formula & symmetry & experiment & functional & atomic volume [Å^3/atom] \\
\hline
TcCrLaSrO6 & P21 & - & DFT-HSE06 & 12.0 \\
CoSb2Te5 & P-3 & - & r²SCAN+rVV10 & 30.2 \\
Pt4Ge5 & Cmc21 & - & DFT-r2SCAN & 17.1 \\
TiCu2O5 & Cmcm & - & DFT-r2SCAN & 10.8 \\
CmSI & Pmmn & - & r²SCAN+rVV10 & 35.7 \\
Ir2CaO5 & P2/m & - & DFT-r2SCAN & 11.4 \\
PdCoSr & P21/m & - & DFT-r2SCAN & 21.4 \\
Zn3La2P4 & P-3m1 & - & r²SCAN+rVV10 & 21.9 \\
Mn6WNb & P4/mmm & - & DFT-r2SCAN & 14.8 \\
GaAuGeO5 & Pmma & - & DFT-r2SCAN & 13.2 \\
Bi3S5 & P-1 & - & r²SCAN+rVV10 & 25.1 \\
Ta2MoN & P4/nmm & - & DFT-r2SCAN & 13.7 \\
Rh8Mo & P-6m2 & - & DFT-r2SCAN & 13.9 \\
Sc6Ge & C2/m & - & DFT-r2SCAN & 23.4 \\
Ir4B & Pm & - & DFT-r2SCAN & 13.2 \\
frohbergite (iron ditelluride) & - & volume 21.44 Å³/atom (diffraction) & DFT-r2SCAN & 21.2 \\